Calculations on Ga1 In3 S2 Se2 (R3m) (biaxial ε_∥ = -1%, (0001) plane) with rev-vdW-DF2 yield an average volume per atom of 27 Å3/atom.

With DFT-PBEsol, we obtain for Al2 Si1 Zr1 (I4/mmm) an average volume per atom of 16 Å3/atom.

Calculations on CoCuSn2 (P-3m1) with DFT-r2SCAN yield an a-axis lattice constant of 3.997 Å, a c-axis lattice parameter of 5.079 Å, a ρ_calc of 8.506 g cm⁻³ and a mean distance to the closest neighbouring atom of 2.560 Å.

Calculations on GeSe2 (P-3m1) with DFT-PBEsol yield a maximum zone-centre vibrational frequency of the computational cell of 275.3 cm⁻¹.

With DFT-PBEsol, we obtain for YInGaAlN4 (Pm) a G_Hill of 53.48 GPa, a polycrystalline Young's modulus (Hill) of 142.7 GPa, a maximum zone-centre vibrational frequency of the computational cell of 706.4 cm⁻¹, an enthalpy of mixing ΔH_mix from the Pmm2 end members YGa2AlN4 and YIn2AlN4 of 0.863 meV atom⁻¹, a VRH Poisson's ratio of 0.334 and an isotropic aggregate V_P of 6.236 km/s.

Calculations on Ag1 H3 K1 (I4/mmm) with PET-MAD-S 1.6 (machine-learned potential) yield an average volume per atom of 13 Å3/atom.

With MS-PBEl, we obtain for In3Al3PSb5 (P3m1) (on the lattice of In3Al3PAs5) (remark: doubtful: the gap is so narrow that the bands may be crossed or inverted) a calculated E_g of 0.0 eV.

With r2SCAN+D3(BJ), we obtain for Cu1 K1 O1 (I4/mmm) (biaxial ε_∥ = +1.5%, (001) plane) a calculated direct band gap of 1.667 eV.

With HSE12, we obtain for Ag2 Br6 Te1 (R-3) a calculated E_g of 3.2 eV.

With r2SCAN+SOC, we obtain for Nb4VCrC2N4 (Cm) a calculated E_g of 0.0 eV.

Calculations on Ge1 Sc2 Te1 (R3m) with DFT-PBEsol yield an isotropic aggregate V_P of 4.759 km/s, a polycrystalline transverse sound velocity of 2.585 km/s and a Debye temperature derived from elastic moduli of 303.3 K.

Calculations on Ir1 Nb1 (P2/m) with DFT (LDA) yield a DOS within ~0.2 eV of E_F of 0.972 states/eV per atom.

With MACE-MPA-0 (machine-learned potential), we obtain for Cd4 O5 Zn1 (I4) an average volume per atom of 13 Å3/atom.

Calculations on VMoSe3Te (P3m1) with TM (remark: doubtful: it includes the strain energy of another functional's geometry) yield a heat of formation of -0.6 eV atom⁻¹.

Calculations on BeGa2SiN4 (I-42m) with revM11 yield a calculated direct band gap of 10.51 eV.

Calculations on Br4 Co1 F4 Ni3 (Cm) with DFT-HSE06 (remark: not the ground state) yield a calculated E_g of 3.4 eV.

Calculations on B1 Ga1 P2 (P-4m2) (uniaxial strain ε = +0.8% along [100]) with PBEsol on HSE06 bands + SOC (remark: doubtful) yield an electron mobility along the stress direction at room temperature of 937.6 cm2/V·s, a hole mobility at room temperature averaged over x, y and z of 781.4 cm2/V·s, a μ_h along the stress axis at room temperature of 166.7 cm2/V·s and a mean hole mobility transverse to the applied stress at room temperature of 1089 cm2/V·s.

With rev-vdW-DF2, we obtain for Sb2 Te5 (Fdd2) a calculated E_g of 0.3 eV.

Calculations on Al1 La1 Y1 Zn1 (Imm2) with TM yield a DOS within ~0.4 eV of E_F of 0.754 states/eV per atom.

Calculations on Cu1 Hf2 Mo1 (P4/mmm) with DFT-r2SCAN yield an average volume per atom of 18 Å3/atom.

Calculations on cubic copper nitride (uniaxial strain ε = +3% along [111]) with OFR2 yield an average volume per atom of 14 Å3/atom. Measurements on unstrained Cu3N (Pm-3m) find a volume of 13.87 Å³/atom (diffraction).

With SevenNet-0 (machine-learned potential), we obtain for Al1 In2 Zr1 (I-4m2) a heat of formation of -0.2 eV atom⁻¹.

Calculations on BaAs (P-62m) with DFT-PBEsol yield a bulk modulus B of 37 GPa.

With DFT-PBEsol, we obtain for B3 Mo2 (Imm2) a lowest Γ-point phonon frequency excluding acoustic modes (imaginary reported as negative) of 190.3 cm⁻¹.

With PET-OMAD-S (machine-learned potential), we obtain for Pd4 Ti1 W1 (P4/mmm) a heat of formation of -0.3 eV atom⁻¹.

With MS1, we obtain for Hf1 Mg1 Sc2 (P4/mmm) a DOS within ~0.2 eV of E_F of 0.900 states/eV per atom and an average v_F of 2.556 10⁵ m/s.

Calculations on gallium niobate (I-4) with optB88-vdW (remark: doubtful: it includes the strain energy of another functional's geometry) yield an E − E(C2/m) of 162.4 meV atom⁻¹.

With DFT-PBEsol, we obtain for C2 Hf3 N2 Zr1 (P4/mmm) a phonon contribution to the basal-plane electrical resistivity at room temperature of 12.68 micro-ohm cm, a c-axis resistivity due to electron-phonon scattering at room temperature of 15.95 micro-ohm cm, an electron-phonon coupling strength λ of 0.431 and a 300 K electron mean free path of 9.557 nm.

With DFT-r2SCAN, we obtain for beta-gallium nitride (at 6 GPa) a G_Hill of 114.8 GPa, a polycrystalline Young's modulus (Hill) of 293.7 GPa, an elastic constant C11 of 308.2 GPa, an elastic constant C12 of 179.3 GPa and an elastic constant C44 of 168.7 GPa. When GaN (F-43m) is measured, the Young's modulus is 293 GPa (film, Berkovich nanoindentation), the C12 is 149 GPa (film, 515 nm, 295 K, surface Brillouin scattering) and the C44 is 157.7 GPa (film, 515 nm, 295 K, surface Brillouin scattering). When GaN (F-43m) at ambient pressure is measured, the C11 is 285 GPa (4.7 K, picosecond acoustics). When GaN (P63mc) at ambient pressure is measured, the shear modulus is 120 GPa (isotropic average).

Calculations on La4 Se3 Sn1 (I4/mmm) ([100] axis strained by +1.6%, remaining dimensions unchanged) with MACE-MPA-0 (machine-learned potential) yield an E(ε) − E(0) of 3.226 meV atom⁻¹ and a uniaxial normal stress (compression negative) of 2.077 GPa.

Calculations on As2 Ge1 Sn1 (I-42d) with DFT-PBEsol yield a ρ_calc of 5.915 g cm⁻³, a mean distance to the closest neighbouring atom of 2.555 Å, an a-axis lattice constant of 6.910 Å, a c-axis lattice parameter of 8.023 Å and an average Sn-site bond length (4 nearest neighbors) of 2.842 Å.

Calculations on Rh1 Te1 Y1 (F-43m) with PET-OMAD-S (machine-learned potential) yield a G_Hill of 46.28 GPa, a polycrystalline Young's modulus (Hill) of 121.5 GPa, an elastic constant C11 of 169.9 GPa, an elastic constant C12 of 76.59 GPa, an elastic constant C44 of 46.05 GPa and a VRH Poisson's ratio of 0.312.